Computed values

formula, space group, case, functional, remark, result, experiment
HfSnO4, P2/c, -, DFT-HSE06, -, theoretical smallest direct gap 5.33 eV, -
Nb₂ThCaO₈, C2, -, DFT-r2SCAN, -, bulk modulus K 126 GPa, -
Sc5Ir4Si10, P4/mbm, -, G0W0 from r2SCAN, -, inelastic lifetime τ of 2 eV electrons in the G0W0 approximation 7.9 fs; G0W0 electron inelastic scattering length at 2 eV 1.3 nm; G0W0 electron inelastic scattering length at 5 eV 0.4 nm; hot-hole lifetime at 2 eV (G0W0) 7.0 fs; hole IMFP at 2 eV (G0W0) 1.9 nm, -
Ca₂Li₂Ge₅O₁₃, P1̄, -, DFT-r2SCAN, -, theoretical band gap E_g 4.15 eV, -
MnZnCa₆O₈, P4/mmm, (111)-oriented surface, r2SCAN+U, -, surface energy γ 1.63 J m⁻², -
mu-Ni₆Ta₇, -, -, isotropic Eliashberg theory in r2SCAN, -, T_c (isotropic Migdal–Eliashberg) 0.9 K, -
CrFeTeO₆, P4₂nm, -, Boltzmann equation in r2SCAN, -, "proportion of κ_L due to wave-like phonon tunnelling at room temperature (Boltzmann equation, r2SCAN) 1.74 %; mean relative spectral width of the phonon modes at room temperature from Boltzmann transport theory at the r²SCAN level 0.96 %", -
Ta₂Cr₂O₁₁, P2₁/m, -, r2SCAN+U, -, volume per atom 14.8 A^3/atom, -
Ni2AlGe3, P-4m2, -, DFT-r2SCAN, -, volumetric mass density 6.75 g/cc; ΔE vs. competing phases 36 meV atom⁻¹; cohesive energy per atom 4.37 eV/atom; DOS(E_F) 0.29 per eV per atom, -
Cr₂PbSeO₈, Cmmm, -, r2SCAN+U, -, volume per atom 10.7 A^3/atom, -
RhNbSi, Pnma, (111)-oriented surface, DFT-r2SCAN, -, surface energy γ 2.70 J m⁻², -
Cd₂RhTh, Cmcm, (011)-oriented surface, DFT-r2SCAN, -, work function 3.54 eV, -
BiHgAs, R3m, -, "HSE06, intrinsic part, bands filled at 300 K", -, "spin Hall conductivity σ_SH from the HSE06 hybrid functional 46 ħ/e S/cm; unconventional spin Hall conductivity (HSE06, spin polarisation along the spin flow) 53 ħ/e S/cm", -
SnLa₄Te₃, I4/mmm, -, "r2SCAN+rVV10, from the optical spectrum", -, plasma frequency of the conduction electrons 3.56 eV, -
WGe₂ (tungsten digermanide), Pnma, -, DFT-r2SCAN, -, bulk modulus K 185 GPa, -
Hf3Sn, Cmcm, -, DFT-r2SCAN, -, volumetric mass density 12.65 g/cc; ΔE vs. competing phases 35 meV atom⁻¹; cohesive energy per atom 5.84 eV/atom; DOS(E_F) 0.66 per eV per atom, -
CuHg2AlSe4, I-42m, (001) surface, r2SCAN+rVV10, -, surface energy γ 0.35 J m⁻², -
Ni₂CaSi₂, I4/mmm, -, DFT-r2SCAN, -, volumetric mass density 4.70 g/cc; ΔE vs. competing phases -40 meV atom⁻¹; cohesive energy per atom 4.79 eV/atom; DOS(E_F) 0.54 per eV per atom, -
Sc₂BiO₂, I4/mmm, -, "PBEsol with the coupling to phonons, with spin-orbit coupling", -, linear specific heat coefficient including spin-orbit effects 2.12 mJ/(mol K²), -
InSmS₃, Pnma, -, DFT-r2SCAN, 4f moments left out, net magnetic moment μ 0.00 Bohr magnetons per atom, -
Ga₃Nb, I4/mmm, -, anisotropic Eliashberg theory in r2SCAN, -, "anisotropic Eliashberg Tc with the r2SCAN functional (incl. SOC correction, if any) 0.0 K", -
Zr10Al3Sb3, P-62m, (10-10) surface, DFT-r2SCAN, -, work function 4.21 eV, -
hafnon (hafnium silicate), -, temperature: 300, Boltzmann equation in PBEsol, -, "mean κ_L at room temperature (BTE, PBEsol) 19.47 W m⁻¹ K⁻¹; lowest directional κ_L at room temperature from the PBEsol phonon Boltzmann transport equation 18.75 W m⁻¹ K⁻¹; lattice thermal conductivity anisotropy κ_max/κ_min at room temperature (PBEsol, BTE) 1.12; average phonon linewidth-to-frequency ratio at room temperature from the Boltzmann transport equation with PBEsol 1.08 %; coherence fraction κ_C/κ_L at room temperature (PBEsol, BTE) 1.66 %", "thermal conductivity = 13.3 W/(m K) (polycrystal, 97.6% dense, 303 K, laser flash and hot disk)"
Cd2Sn2AsP3, C2, -, r2SCAN+rVV10, -, volume per atom 25.9 A^3/atom, -